First-principles data

| Formula | Space group | Case | Method | Result | observed |
|---|---|---|---|---|---|
| Ta₂O₅ | Cmmm, #65 | biaxially strained by +0.8% in the (001) plane | PBEsol | a 3.870 Å; b 13.11 Å; c-axis length 3.857 Å | - |
| Mn2Co21B6 | Fm-3m | - | PBEsol | a 10.27 Å | - |
| ordered InP₀.₂Sb₀.₈ | R3m, #160 | Ge(Sb) (site 4 of 4), site fraction 1/12 | r²SCAN | a 4.513 Å; c-axis length 55.73 Å; average distance from the impurity site to the 4 nearest atoms 2.622 Å; ΔV_atom/V_atom -1.492 % | - |
| WTeO₆ | R-3, #148 | biaxially strained by +1% in the ordered crystal's own (0001) plane | PBE | a 5.223 Å; c-axis length 13.19 Å | - |
| HfPtS₂Te₂ | - | sheet | PBE | a 3.791 Å; b 6.336 Å; average nearest-neighbor distance ⟨d_NN⟩ 2.548 Å; height difference Δz between the highest and lowest atoms 3.304 Å; average nearest-neighbor distance around S (CN = 3) 2.514 Å | - |
| bixbyite La₂O₃ | - | Y(La) (site 2 of 2), site fraction 1/16 | r²SCAN | a 11.32 Å; average distance from the impurity site to the 6 nearest atoms 2.325 Å; ΔV_atom/V_atom -1.205 % | - |
| rutile RhO₂ | - | F(O), 25% F doping | r²SCAN | a 4.594 Å; c-axis length 3.097 Å; average distance from the impurity site to the 3 nearest atoms 2.100 Å; ΔV_atom/V_atom 4.831 % | - |
| Zr₂N | P4₂/mnm, #136 | - | PBEsol | a 5.370 Å; c-axis length 3.274 Å; mass per unit volume 6.909 g/cm^3; average nearest-neighbor distance ⟨d_NN⟩ 2.250 Å; shortest interatomic distance 2.250 Å | - |
| PbSi₂Ge₃ | P3m1, #156 | P(Ge) (next to 1 Pb and 3 Si), +0.75% biaxial strain in the (0001) plane (cubic {111}), 1 in 12 substituted | PBE | a 4.157 Å; c-axis length 10.24 Å; average distance from the impurity site to the 4 nearest atoms 2.537 Å; ΔV_atom/V_atom -0.513 % | - |
| CaAgGaSb₂ | P3m1, #156 | - | PBEsol | a 4.527 Å; c-axis length 7.358 Å | - |
| β-FeB | - | - | PBE | a 5.419 Å; b 2.942 Å; c-axis length 3.992 Å; mass per unit volume 6.957 g/cm^3; average nearest-neighbor distance ⟨d_NN⟩ 1.963 Å; shortest interatomic distance 1.789 Å | a = 5.493 Å (polycrystal, XRD, on the paper's own axes), density = 6.75 g/cm³ |
| MgScB4 | Pmmm | Cu substituting for Mg, 1 in 4 | PBEsol | a 3.092 Å; b 3.484 Å; c-axis length 5.286 Å; average distance from the impurity site to the 12 nearest atoms 2.482 Å; ΔV_atom/V_atom -1.562 % | - |
| Sc2O3 | P-3m1 | N substituting for O (6-fold site), 5.56% N | PBEsol | a 3.358 Å; c-axis length 5.533 Å; average distance from the impurity site to the 6 nearest atoms 2.387 Å; ΔV_atom/V_atom 0.329 % | - |
| ordered W₀.₅Mo₀.₅P₁.₅As₀.₅ | Cm, #8 | - | PBE | a 8.677 Å; b 3.218 Å; c-axis length 7.564 Å | - |
| Sn3S2Se4 | R3 | - | PBE+D3(BJ) | a 6.551 Å; c-axis length 17.84 Å; mass per unit volume 5.529 g/cm^3; average nearest-neighbor distance ⟨d_NN⟩ 2.654 Å; average interlayer distance d 5.948 Å | - |
| cubic perovskite CsPbBr₃ | - | - | r²SCAN | a 5.936 Å; mass per unit volume 4.602 g/cm^3; average nearest-neighbor distance ⟨d_NN⟩ 3.214 Å; average nearest-neighbor distance around Pb (CN = 6) 2.968 Å | a = 5.874 Å (perovskite, high-temperature form); CsPbBr3 (orthorhombic, Pnma): density = 4.86 g/cm³ |
| HfSn₄S₇Se₃ | P1, #1 | P(Se) (site 1 of 3), site fraction 1/6 | PBE+D3(BJ) | a 3.688 Å; b 8.657 Å; c-axis length 11.47 Å; average distance from the impurity site to the 3 nearest atoms 2.611 Å; ΔV_atom/V_atom -1.641 % | - |
| Bi₂S₃ | - | sheet | r²SCAN | a 4.012 Å; b 9.342 Å; height difference Δz between the highest and lowest atoms 6.355 Å | - |
| ordered Sn₀.₄Ge₀.₆Se₀.₆Te₀.₄ | Cm, #8 | - | PBEsol | a 7.147 Å; b 4.126 Å; c-axis length 17.38 Å | - |
| hexagonal MoSi₂ | - | - | PBE | a 4.618 Å; c-axis length 6.613 Å | a = 4.596, c = 6.55 Å (CrSi2 type, hexagonal, 300 K) |
| CsTlClI | P4mm | - | PBE | a 4.975 Å; c-axis length 7.806 Å; mass per unit volume 4.295 g/cm^3; average nearest-neighbor distance ⟨d_NN⟩ 3.269 Å; shortest interatomic distance 2.992 Å | - |
| Heusler TiNi₂Al | - | - | PBE | a 5.898 Å; mass per unit volume 6.223 g/cm^3; average nearest-neighbor distance ⟨d_NN⟩ 2.554 Å; shortest interatomic distance 2.554 Å | a = 5.872 Å (Cu2MnAl type), density = 6.38 g/cm³ (DO3) |
| alpha-quartz SiO₂ | - | - | LDA | a 4.878 Å; c-axis length 5.381 Å; mass per unit volume 2.699 g/cm^3; average nearest-neighbor distance ⟨d_NN⟩ 1.613 Å; average nearest-neighbor distance around Si (CN = 4) 1.616 Å | a = 4.914, c = 5.405 Å (α-quartz), density = 2.6 g/cm³ (quartz, 293 K) |
| Ti₃C₂Ge MAX phase | - | B(C), 25% B doping | r²SCAN | a 3.119 Å; c-axis length 17.92 Å; average distance from the impurity site to the 6 nearest atoms 2.199 Å; ΔV_atom/V_atom 2.249 % | - |
| ordered Mo₀.₅W₀.₅O₃ | P4mm, #99 | - | PBEsol | a 5.304 Å; c-axis length 3.964 Å | - |
| TiSTe | - | sheet, under +1% of biaxial strain in its plane | PBE | a 3.630 Å; height difference Δz between the highest and lowest atoms 3.076 Å | - |
| Ba3ZrSn2O9 | P4/mmm | - | PBEsol | a 4.153 Å; c-axis length 12.38 Å | - |
| K₄ZnAs₂ | R-3m, #166 | Cd(Zn), site fraction 1/4 | PBEsol | a 5.694 Å; c-axis length 26.91 Å; average distance from the impurity site to the 2 nearest atoms 2.457 Å; ΔV_atom/V_atom 1.350 % | - |
| Ti₄AlN₃ MAX phase | - | - | PBEsol | a 2.965 Å; c-axis length 23.25 Å | a = 2.99, c = 23.37 Å |
| ilmenite CdTiO₃ | - | - | PBEsol | a 5.242 Å; c-axis length 14.85 Å | a = 5.26, c = 14.94 Å (E2_2 (ilmenite type)) |
| CrGeTe2 | Pnnm | - | PBEsol | a 6.695 Å; b 7.176 Å; c-axis length 4.038 Å; mass per unit volume 6.502 g/cm^3; average nearest-neighbor distance ⟨d_NN⟩ 2.835 Å; shortest interatomic distance 2.823 Å | - |
| MgAl₂ | I4/mmm, #139 | - | r²SCAN | a 2.946 Å; c-axis length 12.32 Å | - |